Simulation summary

We ran PBEsol+DMFT on CrZn4 (I4/m) and found that its computed band gap is 0.00 eV.
We ran HISS on the (100) surface of BaNiAuP (P4/nmm) (3.9 Å film) and found that its computed band gap is 0.73 eV.
When a (0001) thin film of InSn3 (thickness: approx. 11 Å) is calculated with HSE12s+SOC, the computed band gap is 0.00 eV.
We ran HSE06 hybrid DFT on NiAsO4(110) (I41md) (13.2 Å thick) and found that its computed band gap is 1.27 eV.
We ran mBEEF on HfFe6Sn6(10-11) (P6/mmm) (8.1 Å thick) (remark: not the ground state) and found that its computed band gap is 0.00 eV.
We ran HISS on Pt7Sn3 (C2/m) and found that its computed band gap is 0.00 eV.
We ran HSE06 hybrid DFT on InGa2P3 (C2/m) and found that its computed band gap is 1.24 eV.
We ran HSE06 hybrid DFT on InAl4AsPSb3 (Cm) and found that its computed band gap is 1.41 eV.
We ran TASK on Si2CGe (Fmm2) and found that its computed band gap is 0.00 eV.
When Al6N5P (R3) is calculated with HSE06 hybrid DFT, the computed band gap is 3.81 eV.
We ran HSE06 hybrid DFT on a (110) thin film of Sr4Ca3 (slab thickness ca. 10 Å, Miller indices {110} referred to the underlying cubic lattice) and found that its computed band gap is 0.00 eV.
When Pt2NiSi4(11-20) (R-3m) (3.8 Å thick) is calculated with HISS, the computed band gap is 0.00 eV.
We ran r2SCAN+rVV10 on CaPb2Te3(010) (Immm) (6.4 Å thick) and found that its computed band gap is 1.75 eV.
We ran HSE06 hybrid DFT on BaLaFeO4(100) (I4mm) (3.8 Å thick) and found that its computed band gap is 3.61 eV.
In experiments on MnSe (P63mc), the band gap is 3.5 eV (nanostructure, optical gap). We ran HSE06 hybrid DFT on the (10-10) surface of MnSe (P63mc) (3.6 Å film) (remark: not the ground state) and found that its computed band gap is 2.38 eV.
When KNaPdS2(010) (Cmc21) (22.0 Å thick) is calculated with HSE06 hybrid DFT, the computed band gap is 1.27 eV.
We ran HISS+SOC on AuAgIn(110) (I4mm) (10.1 Å thick) and found that its computed band gap is 0.00 eV.
We ran HSE06 hybrid DFT on Ir2Rh3Ni2 (P-1) and found that its computed band gap is 0.00 eV.
We ran HSE12+SOC on ordered GaP0.5Sb0.5(11-20) (P3m1) (10.2 Å thick) and found that its computed band gap is 1.55 eV.
When Ti6CoS2(10-10) (P-62m) (5.8 Å thick) is calculated with r2SCAN meta-GGA, the computed band gap is 0.00 eV.
We ran DFT (PBEsol) on a (11-20) film of PdTe (about 10 Å thick) and found that its computed band gap is 0.00 eV.
We ran HSE06 hybrid DFT on CuGa2PSeS (C2221) and found that its computed band gap is 1.46 eV.
We ran r2SCAN+D3(BJ) on Ca2SCl2 (P-3m1) and found that its computed band gap is 4.09 eV.
We ran HSE06 hybrid DFT on Pt4NiAu(110) (P4/mmm) (7.8 Å thick) and found that its computed band gap is 0.00 eV.
When NaZn2AlSeS3 (Cm) is calculated with SCAN+rVV10, the computed band gap is 2.70 eV.
When Ag13In2(100) (P-1) (9.9 Å thick) is calculated with HSE06 hybrid DFT, the computed band gap is 0.00 eV.
We ran HSE06 hybrid DFT on NbRu3Ge2(110) (P4/mmm) (10.6 Å thick) and found that its computed band gap is 0.00 eV.
When ScAg2Zn(110) (Cmcm) (10.2 Å thick) is calculated with r2SCAN meta-GGA, the computed band gap is 0.00 eV.
We ran HSE12s on CaRuCoAs2(100) (I-4m2) (5.9 Å thick) and found that its computed band gap is 0.00 eV.
We ran HSE06 hybrid DFT on La4YSe5 (I4/m) and found that its computed band gap is 0.00 eV.
As measured, GaP0.4Sb0.6 (alloy, zinc blende, F-43m) has a band gap of 1.04 eV (film, 300 K, spectroscopic ellipsometry). When ordered GaP0.4Sb0.6(100) (Imm2) (8.3 Å thick) is calculated with HSE06 hybrid DFT, the computed band gap is 1.46 eV.
When BaAuBiSe3 (P21/m) is calculated with HSE06 hybrid DFT, the computed band gap is 1.35 eV.